ε-cobalt monosilicide, [001], [110] shear strain component = +3%; rSCAN; calculated band gap 0.00 eV
tetragonal gadolinium rhenium silicide (GdRe4Si2) [P4_2/mnm]; PBE+U; largest spin moment on one atom 6.890 μB
orthorhombic lead aluminum hafnium oxide (PbAl2HfO6) [Imm2]; GW (G₀W₀@PBE); calculated smallest direct gap 4.939 eV
GeBi2Sb2Te7 [P-3m1]; rev-vdW-DF2 (remark: doubtful: the gap is so narrow that the bands may be inverted); hole mass (harmonic mean over directions) 0.046 m_e
tetragonal Tl6Sb5Bi [P-4m2]; GGA-PBEsol; calculated band gap 0.00 eV
Mg3Se2Te [P3m1], -0.75% biaxial strain in the (0001) plane; PET-OMat-S (machine-learned potential); energy relative to the unstrained cell 0.746 meV/atom; mean in-plane stress, positive in tension -0.542 GPa
molybdenum ditelluride, free-standing 2D crystal; GGA-PBE; mean in-plane Young's modulus of the sheet 78.81 N/m
wurtzite BeTe [P63mc], -3.6% biaxial strain in the (0001) plane; SevenNet-l3i5 (machine-learned potential); energy relative to the unstrained cell 23.43 meV/atom; mean in-plane stress, positive in tension -4.922 GPa
cubic double perovskite Sr2ZnMoO6, (110) plane strained biaxially by -2%; GGA-PBE; energy relative to the unstrained cell 8.354 meV/atom; mean in-plane stress, positive in tension -5.134 GPa
monoclinic Ni2PAsS2 [P2_1], (001) plane strained biaxially by +2%; GGA-PBEsol; calculated band gap 0.00 eV
tetragonal MnFePt3Ni3 intermetallic [P4mm]; GGA-PBEsol; volume 12.7 Å³/atom
C40 VSi2 [P6222]; GGA-PBEsol; density of states within about 0.2 eV of the Fermi level 0.566 states/eV per atom
YFe2NiZn2 [P6/mmm]; GGA-PBE; largest spin moment on one atom 2.280 μB
orthorhombic NbWCP [Pmma]; PET-MAD-S 1.6 (machine-learned potential); lowest optical phonon at the zone centre (negative if imaginary) 117.2 cm⁻¹
hexagonal HfSn2 intermetallic [P6_222], +2.4% biaxial (0001) strain at constant perpendicular cell length; PET-OMat-S (machine-learned potential); energy relative to the unstrained cell 13.87 meV/atom; mean in-plane stress, positive in tension 3.772 GPa
ε-indium monoselenide [P-6m2]; PBE+D3(BJ); calculated smallest direct gap 0.278 eV; vs experiment: band gap 1.31 eV (4 K, near-band-edge photoluminescence peak)
orthorhombic potassium triselenide [Cmc2_1]; LDA; lattice constant a 7.373 Å; lattice constant b 10.20 Å; lattice constant c 7.270 Å; density 3.828 g/cm³; mean distance to the nearest neighbour 2.741 Å; shortest distance from K to its first shell of neighbours 3.188 Å; vs experiment: a = 7.692, b = 10.408, c = 7.717 Å (diffraction, on the paper's own axes), density 3.31 g/cm³ (directly measured, not X-ray density)
monoclinic ordered Sc0.25In0.25Al0.5N [P2/m], (001) plane strained biaxially by -1%; PET-OMat-S (machine-learned potential); volume 10.1 Å³/atom
tetragonal strontium hafnium niobium oxide (Sr2HfNbO6) [P4/mmm]; GGA-PBE (remark: doubtful: it includes the strain energy of another functional's geometry); energy of formation -3.09 eV/atom
cubic titanium platinum silicide (TiPtSi) [F-43m], pressurized to 16 GPa; GW (G₀W₀@PBEsol); calculated band gap 1.35 eV
tetragonal copper neodymium oxide (CuNdO2) [I4_1/amd]; PBE+D3(BJ)+U; density of states at the Fermi level 2.637 states/eV per atom; spin polarisation near the Fermi level 98.87 %; largest spin moment on one atom 2.945 μB
AgGaSSe, free-standing 2D crystal; r²SCAN (remark: doubtful); work function 5.38 eV
Cd4HgSe2Te3 [Imm2], +0.5% biaxial strain in the (100) plane; GGA-PBEsol; lattice constant a 4.482 Å; lattice constant b 4.527 Å; lattice constant c 31.51 Å; density 6.187 g/cm³; mean distance to the nearest neighbour 2.736 Å; shortest distance from Hg to its first shell of neighbours 2.809 Å
Ge2MoCrTe6, sheet; GGA-PBE; ionization energy 5.04 eV